Computed values

| Crystal | Space group | Case | Method | Remark | Result | measured |
|---|---|---|---|---|---|---|
| InVC2 | P63mc | - | PBE | - | hole eff. mass (directional harmonic avg.) 0.446 m0 | - |
| PbCl2 | Fm-3m | +1.5% uniaxial strain along [110] | PBEsol | - | strain energy 0.543 meV per atom; uniaxial tensile stress (negative in compression) 0.424 GPa | - |
| TiN | P63/mmc | - | PBEsol | - | volume per atom 10 Å³ per atom | TiN (Fm-3m): volume 9.51 Å³/atom (diffraction) |
| ordered WSe1.25Te0.75 | P3m1 | -0.75% uniaxial strain along [1-100] | PET-OMat-S+D3(BJ) (machine-learned potential) | - | volume per atom 21 Å³ per atom | - |
| cubic CsO4Cl | - | +2.4% biaxial strain in the (111) plane | PBE | without LO-TO splitting | highest-frequency Γ mode without LO–TO splitting 1019 1/cm | - |
| Ca2TiSnO6 | R3m | - | HSE06 | - | calculated direct band gap 4.733 eV | - |
| Cu2HOI | Pnma | at 16 GPa | PBEsol | - | volume per atom 12 Å³ per atom | - |
| wurtzite AlAs | - | - | PBEsol | without LO-TO splitting | highest-frequency Γ mode without LO–TO splitting 357 1/cm | AlAs (zinc blende, F-43m): highest zone-centre phonon 363 cm⁻¹ (Raman) |
| TaSnS4 | Cmmm | - | PBEsol | - | volume per atom 22 Å³ per atom | - |
| alpha-LiAlO2 | - | +1.5% biaxial strain in the (0001) plane | MACE-MPA-0 (machine-learned potential) | - | strain energy 5.781 meV per atom; mean in-plane normal stress in the tension-positive convention 7.183 GPa | - |
| Li3La | P4/mmm | - | PET-OMat-S (machine-learned potential) | - | formation energy per atom 0.3 eV per atom | - |
| C40 TaGe2 | - | +1% uniaxial strain along [0001] | SevenNet-0 (machine-learned potential) | - | strain energy 1.083 meV per atom; uniaxial tensile stress (negative in compression) 2.146 GPa | - |
| O3-type NaCrS2 | - | -3% biaxial strain in the (0001) plane, other dimensions held | B3LYP | - | maximum spin magnetic moment on a single atom 2.991 μ_B | unstrained NaCrS2 (R-3m): ordered moment 2.48 μB (for Cr, powder neutron diffraction) |
| BaCl2 | Pnma | -3.6% biaxial strain in the (001) plane | PBEsol | - | lowest zone-center optical phonon frequency (negative if imaginary) 43.97 1/cm; average high-frequency dielectric constant 3.496; long-wavelength refractive index n∞ averaged over polarisation directions 1.870 | unstrained BaCl2 (α, Pnma): refractive index 1.736 |
| ReNiP | F-43m | - | PBEsol | - | volume per atom 14 Å³ per atom | - |
| YGaSb2 | C2221 | - | r2SCAN | - | volume per atom 25 Å³ per atom | - |
| BaCaSn2O6 | Fm-3m | - | rigid-ion Morse (force field) | - | volume per atom 14 Å³ per atom | - |
| CdFeF4 | I4/mcm | - | PBE+U | - | unit cell dimension a 5.384 Å; unit-cell parameter c 10.81 Å | - |
| InCuGa2O4 | P-6m2 | - | PBE | - | lowest zone-center optical phonon frequency (negative if imaginary) 47.73 1/cm | - |
| CsCl-type HfOs | - | +1% biaxial strain in the (111) plane | PW91 | - | N(E) within ~0.2 eV of EF 0.143 states/eV per atom; strain energy 4.048 meV per atom; mean in-plane normal stress in the tension-positive convention 3.772 GPa | - |
| AgAlTe2 | Amm2 | - | LDA | - | calculated band gap Eg 0.0 eV | AgAlTe2 (chalcopyrite, I-42d): band gap 2.27 eV (direct) |
| Fe6CoPt | P4/mmm | - | PET-OMat-S (machine-learned potential) | - | second-order elastic constant C44 108.4 GPa; Poisson's ratio (Voigt–Reuss–Hill average) 0.312; polycrystalline longitudinal sound velocity 5.134 km/s; aggregate shear-wave velocity VS 2.686 km/s; Debye temperature derived from elastic moduli 387.1 K | - |
| GaHfP2F | P-6m2 | - | r2SCAN+rVV10 | - | formation energy per atom -1.1 eV per atom | - |
| Sn | Pm-3m | - | LDA | - | N(E) within ~0.2 eV of EF 0.528 states/eV per atom; average vF 13.81 10⁵ m/s; G_VRH 17.56 GPa; isotropic Young's modulus in the Voigt–Reuss–Hill (VRH) scheme 47.75 GPa; second-order elastic constant C11 125.8 GPa; second-order elastic constant C12 22.16 GPa | Sn (I41/amd): shear modulus 17.2 GPa; Sn (β (tetragonal), I41/amd): Young's modulus 44 GPa |
| AlTaS4 | I41md | - | SevenNet-0 (machine-learned potential) | - | volume per atom 20 Å³ per atom | - |
| TiS2 | P-3m1 | +1.5% biaxial strain in the (0001) plane, other dimensions held | GFN1-xTB (tight binding) | doubtful: it relaxed to a cell whose proportions differ from the given one's by over 8%; without LO-TO splitting | highest-frequency Γ mode without LO–TO splitting 304 1/cm | - |
| Hf2W | Cmmm | - | PBEsol | - | N(E) within ~0.2 eV of EF 1.314 states/eV per atom | - |
| Ca3Cu3SbPAs | P-6 | - | PBEsol | - | calculated band gap Eg 0.0 eV | - |
| SbIn | C2/m | - | PBE+D3(BJ) | - | volume per atom 26 Å³ per atom | SbIn (F-43m): volume 33.98 Å³/atom (diffraction) |
| In2PCl | R-3m | - | PBE | - | unit cell dimension a 4.148 Å; unit-cell parameter c 20.72 Å; density 4.776 g/cm³; avg. NN distance rNN 2.869 Å | - |
| Sr2AsNbTe6 | P-3m1 | - | PBEsol | - | N(E) within ~0.2 eV of EF 0.462 states/eV per atom | - |
| InAlO3 | R3m | - | SevenNet-l3i5+D3(BJ) (machine-learned potential) | - | formation energy per atom -2.3 eV per atom | - |